Computed values

At the PBEsol+SOC level, MoPt (Amm2) shows a theoretical E_gap of 0.0 eV. At the HSE06 hybrid DFT level, Ca3Mg2Cu2As4 (P-3m1) (on the lattice of Sr3Mg2Cu2As4) shows a theoretical E_gap of 0.9 eV. At the HSE06 hybrid DFT level, Sc2InGaN4 (Cmmm) shows a theoretical E_gap of 1.6 eV. According to HSEsol, NaCaCdSb (F-43m) (in the unit cell of NaCaCdBi) has a theoretical E_gap of 0.3 eV. At the HSE06 hybrid DFT level, GaIn2BAs4 (P3m1) shows a theoretical E_gap of 0.0 eV. According to DFT (PBEsol), HgGePAs (I212121) (in the unit cell of CdGePAs) has a theoretical E_gap of 0.0 eV. At the DD-RSH-CAM level, RbMgH2F (P4/mmm) shows a theoretical E_gap of 5.5 eV. At the HSE06 hybrid DFT level, Ga2Te5 (I4/m) (under +2.4% shear between [001] and [110]) shows a theoretical E_gap of 1.6 eV. In experiments on Ga2Te5 (I4/m), the smallest direct gap is 1.36 eV (film, optical absorption corrected for scattering). According to TASK, KRbLi2ZrTe4 (P2) has a theoretical E_gap of 2.5 eV. According to HSEsol, Sc4HfTiIr6 (C2/m) (+1% equibiaxial strain in (100), other strain components zero) has a theoretical E_gap of 0.0 eV. According to HSE06 hybrid DFT, Na2Rb2SSe (P4mm) has a theoretical E_gap of 2.2 eV. At the HSE06 hybrid DFT level, ZrMo2O8 (C2/c) (under uniaxial strain of +2% in the [100] direction) shows a theoretical E_gap of 4.4 eV.